{"formula": "tetragonal Ga4Mn2Sc", "sg": "I4/mmm", "xc": "MS-B86bl", "remark": "doubtful: it includes the strain energy of another functional's geometry", "formation energy [eV atom⁻¹]": -0.4}
{"formula": "Ga2B2N3Sb", "sg": "P3m1", "xc": "r2SCAN+rVV10", "atomic volume [A^3/atom]": 14}
{"formula": "He", "sg": "Fm-3m", "case": "at 4 GPa", "xc": "r2SCAN+D3(BJ)", "isotropic Poisson ratio (VRH)": 0.302}
{"formula": "RuCoPbO6", "sg": "P312", "case": "-2.25% uniaxial strain along [0001], other dimensions held", "xc": "DFT (r2SCAN)", "net magnetization [μB per atom]": 0.1}
{"formula": "CsVCl6", "sg": "C2/m", "xc": "HISS", "remark": "doubtful", "harmonic average of the effective mass of holes over crystal directions [m_0]": 3.171}
{"formula": "orthorhombic SeO2", "sg": "P2_12_12_1", "case": "[100]–[001] shear strain: +2.4%", "xc": "r2SCAN+D3(BJ)", "calculated lowest direct bandgap [eV]": 3.774}
{"formula": "hexagonal MnMg6As2", "sg": "P-62m", "case": "-0.75% strain applied along the [0001] axis", "xc": "TM", "net magnetization [μB per atom]": 0.4}
{"formula": "4H-GeC", "sg": "P63mc", "case": "-4.5% uniaxial strain along [0001], other dimensions held", "xc": "GFN1-xTB (tight binding)", "electron band mass [m_0]": 0.39}
{"formula": "cubic AlCo4W", "sg": "F-43m", "xc": "vdW-DF-cx", "atomic volume [A^3/atom]": 11}
{"formula": "orthorhombic MoTa7", "sg": "Pmmm", "xc": "MACE-MPA-0 (machine-learned potential)", "atomic volume [A^3/atom]": 18}
{"formula": "orthorhombic Co5Ti3", "sg": "Cmmm", "case": "-0.5% strain applied along the [001] axis", "xc": "BEEF-vdW", "net magnetization [μB per atom]": 0.1}
{"formula": "MgMoF6", "sg": "Fm-3m", "xc": "DFT (r2SCAN)", "ρ [g/cm³]": 3.226, "mean NN distance [angstrom]": 1.959, "a-axis length [angstrom]": 7.842, "⟨d⟩ from the Mo site to its 6 NNs [angstrom]": 1.958}
{"formula": "orthorhombic Zr2BP", "sg": "Cmcm", "xc": "DFT (PBEsol)", "atomic volume [A^3/atom]": 16}
{"formula": "LaPt2Zn2", "sg": "P4/mmm", "xc": "hybrid DFT (HSE06)", "atomic volume [A^3/atom]": 20}
{"formula": "monoclinic BaLi2GeS3Se", "sg": "Cm", "xc": "WC", "harmonic average of the effective mass of holes over crystal directions [m_0]": 0.899}
{"formula": "orthorhombic SnAg2", "sg": "Cmcm", "xc": "r2SCAN+SOC", "electronic DOS in a window of about ±0.2 eV centered on the Fermi energy [states/eV per atom]": 0.266}
{"formula": "CdHg4S5", "sg": "I-4", "xc": "Stillinger-Weber (force field)", "Voigt–Reuss–Hill shear modulus [GPa]": 27.21, "Hill Young's modulus E_H [GPa]": 71.89, "elastic modulus C11 [GPa]": 98.81, "elastic modulus C12 [GPa]": 48.93, "elastic modulus C13 [GPa]": 53.10, "elastic modulus C33 [GPa]": 94.74}
{"formula": "CaF2-type NiSi2", "case": "+0.75% biaxial strain parallel to (001)", "expt.": "unstrained NiSi2 (Fm-3m): volume 13.17 Å³/atom (diffraction)", "xc": "SevenNet-l3i5 (machine-learned potential)", "atomic volume [A^3/atom]": 13}
{"formula": "tetragonal AlCu3Ca2Ge4", "sg": "P-4m2", "xc": "TM", "electronic DOS in a window of about ±0.2 eV centered on the Fermi energy [states/eV per atom]": 0.267}
{"formula": "tetragonal NiTa2", "sg": "I4/mmm", "case": "constrained to the Ta2Pt lattice", "xc": "DFT-LDA", "electronic DOS in a window of about ±0.2 eV centered on the Fermi energy [states/eV per atom]": 1.065, "average band velocity magnitude at E_F [10⁵ m/s]": 3.569}
{"formula": "rhombohedral C6H18Cr2N12", "sg": "R-3", "case": "+0.8% strain applied along the [1-100] axis", "xc": "hybrid DFT (HSE06)", "net magnetization [μB per atom]": 0.2}
{"formula": "orthorhombic MoTa2W6Nb3", "sg": "Immm", "case": "at 3 GPa", "xc": "hybrid DFT (HSE06)", "electronic DOS in a window of about ±0.4 eV centered on the Fermi energy [states/eV per atom]": 0.496}
{"formula": "triclinic NiCoHf2Si2Ge2", "sg": "P1", "case": "P1 ordering, 50% unlike pairs", "xc": "AM05", "remark": "doubtful: it includes the strain energy of another functional's geometry", "total energy minus that of the Pm configuration in which 75% of pairs are unlike [meV atom⁻¹]": -4.381}
{"formula": "Sc6MnZnN2", "sg": "R32", "xc": "AM05", "calculated electronic band gap [eV]": 0.0}
{"formula": "orthorhombic K2SiAsP", "sg": "Ima2", "xc": "r2SCAN50", "calculated electronic band gap [eV]": 4.0}
{"formula": "Rb4F3Br", "sg": "Pmmm", "xc": "hybrid DFT (HSE06)", "ρ [g/cm³]": 3.486, "mean NN distance [angstrom]": 2.905, "a-axis length [angstrom]": 4.188, "length of lattice vector b [angstrom]": 6.293, "cell length c [angstrom]": 8.655, "average distance from the Rb site to its first coordination shell [angstrom]": 2.983}
{"formula": "rhombohedral CaRb2Se2O8", "sg": "R-3m", "xc": "TASK", "electron band mass [m_0]": 0.69}
{"formula": "InAlS2Se", "sg": "Cmc21", "xc": "MACE-MPA-0+D3(BJ) (machine-learned potential)", "Voigt–Reuss–Hill shear modulus [GPa]": 20.51, "Hill Young's modulus E_H [GPa]": 52.43, "isotropic Poisson ratio (VRH)": 0.278}
{"formula": "rhombohedral HgRb2Cs2Sb2", "sg": "R-3m", "xc": "PET-MAD-S 1.6 (machine-learned potential)", "elastic modulus C11 [GPa]": 12.01, "elastic modulus C12 [GPa]": 7.39, "elastic modulus C13 [GPa]": 5.53, "elastic modulus C33 [GPa]": 26.08, "elastic modulus C44 [GPa]": 0.59}
{"formula": "tetragonal MoNa3O4", "sg": "I-42m", "xc": "LAK", "net magnetization [μB per atom]": 0.1}
{"formula": "orthorhombic Al2CoPd6", "sg": "Fmmm", "case": "+2% biaxial strain parallel to (001)", "xc": "vdW-DF-C09", "net magnetization [μB per atom]": 0.2}
{"formula": "triclinic Al2AgCuTe4", "sg": "P1", "case": "biaxially strained by +3% in the (001) plane, cell otherwise fixed", "xc": "DFT (PBEsol)", "E_strain [meV atom⁻¹]": 17.27, "average in-plane stress (tensile positive) [GPa]": 3.048}